Calculated properties

crystal, symmetry, method, remark, bulk modulus K [GPa], experiment
monoclinic VReSb4, "Cm, no. 8", DFT-PBEsol, -, 112, -
tetragonal Rh3Si, "P4/mmm, no. 123", DFT-HSE06, doubtful, 236, -
tetragonal Ba2ScAgO4, "P4/mmm, no. 123", DFT-PBEsol, -, 92, -
monoclinic caesium nitrite, "C2, no. 5", SevenNet-0+D3(BJ) (machine-learned potential), -, 17, -
B2 ScRu, Pm-3m, DFT-PBEsol, -, 157, -
hexagonal strontium monoselenide, "P63/mmc, no. 194", PET-OMAD-S (machine-learned potential), -, 44, "SrSe (Fm-3m): bulk modulus 45 GPa (powder, high-pressure X-ray diffraction)"
InGa2P2As, I-4m2, BEEF-vdW, -, 63, -
tetragonal Nb3RuMo4, "P4/mmm, no. 123", DFT-HSE06, -, 250, -
CaYbCo4Ge4, Cmmm, MACE-MPA-0 (machine-learned potential), -, 106, -
tetragonal VPd5Zn, "P4/mmm, no. 123", DFT-PBEsol, -, 172, -
monoclinic palladium diarsenide, "C2/c, no. 15", PET-MAD-S 1.6 (machine-learned potential), -, 82, -
ZrTiSi2, Amm2, DFT-PBEsol, -, 151, -
monoclinic ordered Al0.5Ga0.5Se, "Cm, no. 8", rVV10, -, 28, -
tetragonal VTaC2, "P4mm, no. 99", PET-OMAD-S (machine-learned potential), -, 293, -
hexagonal ordered Mo0.25W0.75N2, "P-6m2, no. 187", DFT-PBEsol, -, 372, -
trigonal ZrNbMo4, "P-3m1, no. 164", DFT-HSE06, -, 216, -